First-principles data

Zinc-site aluminum (Al_{Zn}) (site 1 of 3) in MgZn6O7 in I-4m2, tetragonal (with 8.33% aluminum) was studied in DFT-HSE06, where its calculated widest gap in the density of states around EF equals 2.057 eV and its calculated ε(lowest unoccupied) − ε(highest occupied) equals 0.000 eV.
Within SCAN, Pb2HfSnO6 in R3 is found to have a calculated widest gap in the density of states around EF of 3.299 eV and a calculated ε(lowest unoccupied) − ε(highest occupied) of 3.299 eV.
Ruddlesden-Popper Sr2TiO4 was studied in SCAN+rVV10, where its calculated widest gap in the density of states around EF equals 2.445 eV and its calculated ε(lowest unoccupied) − ε(highest occupied) equals 2.445 eV. Experimentally, it has a band gap of 3.25 eV (powder, photoelectrochemical photocurrent spectrum).
ordered Sn0.125Si0.875C in C2, monoclinic was studied in GW (G0W0 from r2SCAN), where its calculated widest gap in the density of states around EF equals 2.242 eV and its calculated ε(lowest unoccupied) − ε(highest occupied) equals 2.242 eV.